formula & space group & case & method & remark & result & lab value \\
\hline
MgZn5S2Se2Te2 & C2 & - & HSE06 & - & calculated band gap 2.14 eV & - \\
BaSr2MgO & P4/mmm & - & SevenNet-0 (machine-learned potential) & - & bulk modulus 32 GPa & - \\
SrGeSe2 & Cm & - & PBEsol & - & formation energy -1.11 eV per atom & - \\
CoPt2Cu & Pmmm & - & EAM (force field) & without LO-TO splitting & highest zone-center phonon frequency 243 cm⁻¹ & - \\
ZrSeTe & C2/m & -1.6% uniaxial strain along [100] & r²SCAN+rVV10 & - & lowest optical phonon at the zone centre (negative if imaginary) 65.21 cm⁻¹ & - \\
Zn4Si & I4/m & on the lattice of Al4Si & PBEsol & - & mean distance to the nearest neighbour 2.786 Å; mean distance from the Zn site to its 12 nearest neighbours 2.807 Å & - \\
RbTaF6 & Fm-3m & +1% uniaxial strain along [001] & SG4 & - & lowest optical phonon at the zone centre (negative if imaginary) 18.81 cm⁻¹; mean electronic relative permittivity 1.681; long-wavelength refractive index (mean over directions) 1.296; birefringence (extraordinary less ordinary index) -0.002 & - \\
Zn5S2SeTe2 & Cm & +2% biaxial strain in the (001) plane & HSE06 & without LO-TO splitting & highest zone-center phonon frequency 300 cm⁻¹ & - \\
RaMgSbH & P3m1 & - & PBEsol+SOC & - & calculated band gap 1.49 eV & - \\
SnS2 & R-3m & +3% uniaxial strain along [1-100] & HSE06+D3(BJ) & without LO-TO splitting & highest zone-center phonon frequency 369 cm⁻¹ & unstrained SnS2 (P-3m1): highest zone-centre phonon 339 cm⁻¹ (single crystal, room-temperature far-infrared reflectivity) \\
ScSi & Cmcm & on the lattice of YSi & HSE06 & without LO-TO splitting & highest zone-center phonon frequency 299 cm⁻¹ & - \\
MnRu3Ga2 & P-3m1 & on the lattice of MnNi3Ga2 & r2SCAN & - & net magnetic moment 0.40 μB per atom & - \\
AsNS2F6 & C2/m & at 1 GPa & PET-OMat-S+D3(BJ) (machine-learned potential) & - & volume 15.1 Å³ per atom & - \\
B5P2AsBi2 & C2 & - & HSE06 & - & calculated smallest direct gap 2.091 eV & - \\
BaLa2TiO6 & R3 & - & PBEsol & - & density 5.915 g/cm³; mean distance to the nearest neighbour 2.118 Å; lattice constant a 5.969 Å; lattice constant c 15.26 Å; mean distance from the Ba site to its 6 nearest neighbours 2.689 Å & - \\
BaRu2SiP & I4mm & - & PET-OMat-S (machine-learned potential) & without LO-TO splitting & highest zone-center phonon frequency 382 cm⁻¹ & - \\